First-principles data

When Sc4Au3Al (space group R-3m) (at 3 GPa) is calculated with HSE06 (remark: without LO-TO splitting), the highest zone-center phonon frequency is 298 cm-1.
When tetragonal Ga3AgBa (space group I4mm, #107) (ε_biax = +0.8% in the (001) plane) is calculated with MACE-MPA-0 (machine-learned potential) (remark: without LO-TO splitting), the highest zone-center phonon frequency is 143 cm-1.
When tetragonal Al4GaAs2Sb3 (space group I-4m2, #119) is calculated with r²SCAN (remark: without LO-TO splitting), the highest zone-center phonon frequency is 360 cm-1.
We ran PET-OMat-S (machine-learned potential) on tetragonal AlAg2Pd2 (space group I4/mmm, #139) ([100]–[001] shear strain: +3%) (remark: without LO-TO splitting) and found that its highest zone-center phonon frequency is 309 cm-1.
When FeIr7 (space group Fm-3m) (at 5 GPa) is calculated with r²SCAN (remark: not the ground state; without LO-TO splitting), the highest zone-center phonon frequency is 220 cm-1.
We ran PBEsol on chalcopyrite magnesium silicon arsenide (space group I-42d, #122) (ε_biax = -2% in the (110) plane) (remark: without LO-TO splitting) and found that its highest zone-center phonon frequency is 402 cm-1.
When orthorhombic TaBa2KO5 (space group Immm, #71) is calculated with PBEsol (remark: without LO-TO splitting), the highest zone-center phonon frequency is 674 cm-1.
We ran PBEsol on orthorhombic tantalum(V) oxide (Ta2O5) (space group Cmmm, #65) (at p = 3 GPa) (remark: without LO-TO splitting) and found that its highest zone-center phonon frequency is 877 cm-1.
When trigonal Ce2N2Se (space group P-3m1, #164) is calculated with HSE06 (remark: without LO-TO splitting), the highest zone-center phonon frequency is 503 cm-1.
We ran BEEF-vdW on cubic double perovskite strontium aluminum tantalate (under uniaxial strain of -2.4% in the [001] direction) (remark: without LO-TO splitting) and found that its highest zone-center phonon frequency is 849 cm-1.
We ran PET-OMat-S (machine-learned potential) on tetragonal Ga4Ti2La (space group I4/mmm, #139) (remark: without LO-TO splitting) and found that its highest zone-center phonon frequency is 263 cm-1.
When GaSb (F-43m) is measured, the highest zone-centre phonon is 226 cm⁻¹ (by Raman scattering, on a bulk sample). We ran N12 on gallium(III) antimonide-I ([001]–[110] shear strain: +1.2%) (remark: without LO-TO splitting) and found that its highest zone-center phonon frequency is 219 cm-1.